Calculated properties

According to hybrid DFT (HSE06), TbP5 (P2_1/m, monoclinic) has a cell volume per atom of 20.3 Å³/atom. At the r2SCAN+rVV10 level, BiGa2Se4 (P4/nnc, tetragonal) shows a cell volume per atom of 26.9 Å³/atom. According to DFT (PBEsol), Sc4Te2Se (R-3m, rhombohedral) has a cell volume per atom of 23.4 Å³/atom. According to DFT (PBEsol), RhPdPb4 (I422, tetragonal) has a cell volume per atom of 22.2 Å³/atom. At the r2SCAN+rVV10 level, Na2Sn2Se3 (C2/c, monoclinic) shows a cell volume per atom of 27.5 Å³/atom. According to r2SCAN+rVV10, PrAgAs2 (Pnma, orthorhombic) has a cell volume per atom of 21.9 Å³/atom. Experiment gives it a volume of 21.57 Å³/atom (diffraction). At the DFT (r2SCAN) level, MgCdSeS (Pca21) shows a cell volume per atom of 25.6 Å³/atom. At the r2SCANh level, RhAs2 (P2_1/c, monoclinic) shows a cell volume per atom of 17.2 Å³/atom.